Computed values

According to MS-PBEl, Nb2Pt in I4/mcm (+0.8% biaxial strain in the (001) plane) has a calculated band-gap energy of 0.00 eV. As measured, unstrained Nb2Pt (P42/mnm) has a band gap of 0 eV (a metal, no gap).

At the HSE06 level, Pd4Cu2InSn in #65 shows a calculated band-gap energy of 0.00 eV.

According to HSE12, AuAlS2 in #156 has a calculated band-gap energy of 2.54 eV.

According to HSE06, HfSn3O8 in #12 has a calculated band-gap energy of 3.76 eV.

At the HSE06 level, Cu2TiSTe2 in #12 (at the lattice parameters of Cu2ZrSTe2) shows a calculated band-gap energy of 0.68 eV.

According to r²SCAN+D3(BJ)-ATM, MgNbPt2 in #123 has a calculated band-gap energy of 0.00 eV.

At the HSE06 level, CuPt-ordered GaAlAs2 in #160 shows a calculated band-gap energy of 1.78 eV.

At the GGA-PBEsol level, Sn4SSe3 in #47 shows a calculated band-gap energy of 0.00 eV. Experimentally, Sn4SSe3 (alloy, Pnma) has a band gap of 0.99 eV (77 K).

At the SCAN+rVV10 level, SrYPt2 in #38 (at the lattice parameters of CaYPt2) shows a calculated band-gap energy of 0.00 eV.

At the GGA-PBEsol level, ThTl2F6 in #189 shows a calculated band-gap energy of 3.70 eV.

At the HSE06 level, RbSrCaO6I in R3 (at 10 GPa) shows a calculated band-gap energy of 5.35 eV.

At the HSE06 level, MgAg2SnSe3Te in Cm shows a calculated band-gap energy of 0.89 eV.

At the HSE06 level, TlYTe2 in #160 shows a calculated band-gap energy of 1.10 eV.

At the r²SCAN level, Zr3VIn2C2 in P3m1 shows a calculated band-gap energy of 0.00 eV.

According to rev-vdW-DF2, CaV2O6 in C2/m (+0.5% uniaxial strain along [001]) has a calculated band-gap energy of 2.67 eV.

According to r²SCAN+SOC, NbTa4 in #139 (at the lattice parameters of NbW4) has a calculated band-gap energy of 0.00 eV.